PBE+D3(BJ) predicts that LiHgP (F-43m, no. 216) (+3% biaxial (111) strain at constant perpendicular cell length) has a minimum optical phonon frequency ω_min at the Γ point (imaginary modes negative) of 136.5 cm-1.

optB86b-vdW gives Co2Ag2AlAs (P3m1) (+1.5% uniaxial strain along [0001]) (remark: doubtful) a magnetic moment of 0.0 μ_B/atom.

revTPSS predicts that TaV2MoSe6 (R3, no. 146) (biaxial ε∥ = +1.5%, (0001) plane) (remark: doubtful: the average over energy may be far from the value at the Fermi level itself, and can even change the other way) has a spin polarization near the Fermi level of 14.68 %.

r2SCAN meta-GGA gives MnFeCo2 (P2/m, no. 10) (biaxial ε∥ = +2.4%, (010) plane) a magnetic moment of 2.5 μ_B/atom.

rev-vdW-DF2 gives layered hexagonal aluminum nitride (biaxial ε∥ = +1.5%, (10-10) plane) a cell volume per atom of 10 Å³/atom. When unstrained AlN (P63mc) is measured, the volume is 10.43 Å³/atom (diffraction).

DFT-LDA predicts that ordered KCl0.8I0.2 (P4/mmm, no. 123) (remark: doubtful: it includes the strain energy of another functional's geometry) has an E_f of -1.9 eV per atom.

DFT (PBEsol) gives NdAuOS (P4/nmm) a cell volume per atom of 17 Å³/atom.

MACE-MPA-0 (machine-learned potential) gives MgCdZn4S6 (R3m, no. 160) a VRH shear modulus G of 25.16 GPa, a polycrystalline Young's modulus (Hill) of 66.62 GPa, an elastic constant C11 of 98.85 GPa, an elastic constant C12 of 48.07 GPa, an elastic constant C13 of 38.72 GPa and an elastic constant C33 of 119.5 GPa.

DFT (PBEsol) predicts that a freestanding sheet of ordered W0.5Mo0.5Se2 has a nearest-neighbor distance averaged over all atoms of 2.531 Å, a thickness d from the bottommost to the topmost atom of 3.750 Å, an a-axis lattice constant of 3.245 Å, a b of 5.885 Å and an average of the 3 shortest interatomic distances from the Se site of 2.556 Å.

PET-OMat-S+D3(BJ) (machine-learned potential) predicts that Lu2HgS4 (Fd-3m) has an E_f of -1.6 eV per atom.

HSE06 hybrid DFT gives ordered AlSb0.5As0.5 (Ima2, no. 46) (remark: doubtful: it includes the strain energy of another functional's geometry) a total energy with respect to the P-4m2-ordered phase of 3.379 meV/atom.

PBE+D3(BJ) predicts that B1 zinc oxide (remark: without LO-TO splitting) has a maximum zone-center phonon frequency (no LO-TO splitting) of 235 cm-1. Measurements on ZnO (P63mc) find a highest zone-centre phonon of 552 cm⁻¹ (the silent B1 mode, at 10 K, by inelastic neutron scattering, on a single crystal).

DFT (PBE) predicts that Ni9Pt2Pd (P4/mmm, no. 123) has a cell volume per atom of 12 Å³/atom.

DFT (PBEsol) gives ordered K0.5Li0.5TaO3 (R3, no. 146) (remark: doubtful) a harmonic average of the effective mass of holes over crystal directions of 1.901 m_e.

revTPSS gives cubic PbHfO3 (Pm-3m) a CBM effective mass of 0.26 m_e.

PET-MAD-S 1.6+D3(BJ) (machine-learned potential) gives ordered BiSbS0.5Te2.5 (Pm, no. 6) (remark: without LO-TO splitting) a maximum zone-center phonon frequency (no LO-TO splitting) of 220 cm-1.

MACE-MPA-0+D3(BJ) (machine-learned potential) predicts that ordered Sc0.5In0.25Al0.25N (P2/m, no. 10) has a K0 of 228 GPa.

MACE-MPA-0 (machine-learned potential) gives BaNiO3-type barium zirconium selenide (pressurized to 1 GPa) a cell volume per atom of 29 Å³/atom.

GFN1-xTB (tight binding) gives ordered AlP0.375As0.625 (Pm, no. 6) (-1.2% [001] uniaxial strain) a strain energy Es of 0.999 meV/atom and a stress along the uniaxial loading direction (positive for tension) of -1.240 GPa.

r²SCAN+rVV10 predicts that Y3TiO6 (P-62m, no. 189) has a N(E) within ~0.2 eV of EF of 0.408 states/eV per atom, a spin polarization near the Fermi level of 80.58 % and a maximum site-projected spin moment of 0.676 μB.

PET-OMAD-S (machine-learned potential) predicts that a freestanding sheet of PbPTe3 has an average two-dimensional elastic modulus E2D of 13.64 N/m.

r2SCAN meta-GGA gives B2 cobalt aluminide (same cell size and shape as CoFe) a magnetic moment of 0.1 μ_B/atom.

DFT-LDA predicts that Ge2SiN4 (Imma, no. 74) (strained +1.8% in shear between [001] and [100]) has a theoretical min. direct gap of 2.237 eV.

DFT (PBEsol) predicts that NaCl-type calcium selenide (-1.2% [111] uniaxial strain) has a static dielectric constant of 12. Experiment gives unstrained CaSe (Fm-3m) a static permittivity of 7.8.

DFT (PBEsol) predicts that Mg6S3SeTe2 (Pmm2, no. 25) has an E_f of -1.1 eV per atom.

DFT (PBE) predicts that Hg5Se2Te3 (R3m) (+3% biaxial strain in the (001) plane) has a strain energy Es of 12.38 meV/atom and a half-trace of the in-plane stress tensor (compression negative) of 1.816 GPa.

GFN1-xTB (tight binding) predicts that ordered Ge0.25Si0.75C (Pmm2, no. 25) (biaxial ε∥ = -2%, (001) plane) (remark: doubtful: it relaxed to a cell whose proportions differ from the given one's by over 8%) has a N(E) within ~0.2 eV of EF of 0.307 states/eV per atom, a strain energy Es of 9.241 meV/atom and a half-trace of the in-plane stress tensor (compression negative) of -5.299 GPa.

DFT (PBE) gives Cs2MnFeS4 (Imm2, no. 44) (biaxial ε∥ = -3%, (001) plane) (remark: not the ground state) a maximum site-projected spin moment of 2.255 μB, a strain energy Es of 6.469 meV/atom and a half-trace of the in-plane stress tensor (compression negative) of -1.156 GPa.

PET-OMat-S (machine-learned potential) gives MnFe2Ni3 (Pmmm, no. 47) (biaxial ε∥ = +1.5%, (100) plane) a cell volume per atom of 12 Å³/atom.

r2SCAN meta-GGA gives Cs2FeGaS4 (C2, no. 5) (biaxial ε∥ = +1.5%, (001) plane) a magnetic moment of 0.0 μ_B/atom.

DFT (PBE) predicts that AlB2-type tantalum diboride (remark: without LO-TO splitting) has a maximum zone-center phonon frequency (no LO-TO splitting) of 804 cm-1.

r²SCAN+rVV10 gives LuBiAl2O6 (P4/mmm, no. 123) a CBM effective mass of 0.43 m_e.